crystal; space group; system; measured; functional; result
vacancy-ordered double perovskite I₆Rb₂Sn; P4/mnc, #128; -; -; r2SCAN+rVV10; "density 4.65 g/cm³; energy above competing phases -32 meV/atom; cohesive energy 2.55 eV/atom"
Li2BeH4; F-43m; -; -; r2SCAN; formation energy -0.14 eV per atom
Bi₃Cd₄Li; R-3m, #166; -; -; r2SCAN; net magnetic moment 0.00 μB per atom
Fe₅O₉Tl₂; P-3m1, #164; -; -; r2SCAN; "density 6.41 g/cm³; cohesive energy 4.78 eV/atom; states at Fermi level 0.164 per eV per atom"
F₃MnNa; Pna2₁, #33; -; -; r2SCAN+U; net magnetic moment 0.00 μB per atom
hollandite-type Cr₄KO₈; -; -; -; PBEsol; formation energy -2.02 eV per atom
CrCs₂Se₂; Ibam, #72; -; -; r2SCAN+rVV10; "density 4.46 g/cm³; cohesive energy 3.25 eV/atom"
MnN₂Na₂; Ibam, #72; double counting: following, kelvin: 600; -; PBEsol+DMFT at 600 K; magnetic ions' share of the states at the poorer edge of the gap by DMFT, taken as 0 if there is no gap or a wide band sets it 0.0 %
AlGa₃Sm; I-4m2, #119; -; -; r2SCAN; formation energy -0.46 eV per atom
monazite-type CaO₄S; P2₁/c, #14; -; CaO4S (Cmcm): volume = 12.73 Å³/atom (diffraction); r2SCAN; volume 11.9 Å³ per atom
V2AlC MAX phase; P63/mmc; -; density = 4.81 g/cm³ (polycrystal); r2SCAN; "density 4.95 g/cm³; energy above competing phases -43 meV/atom; cohesive energy 5.73 eV/atom; states at Fermi level 0.59 per eV per atom"
O₇P₂Zr; R-3, #148; -; -; r2SCAN+U; formation energy -2.94 eV per atom
Hg3As2O6; P-31m; -; -; r2SCAN+rVV10; formation energy -0.94 eV per atom
half-Heusler BiPdSc; -; -; -; r2SCAN; volume 22.6 Å³ per atom
LiMgAlF6; P42nm; -; -; HSE06; calculated band gap 10.00 eV
MnPO4; Cmcm; -; MnPO4 (purpurite, Pnma): density = 3.4 g/cm³; r2SCAN; "density 3.85 g/cm³; energy above competing phases 13 meV/atom; cohesive energy 5.27 eV/atom; states at Fermi level 0.02 per eV per atom"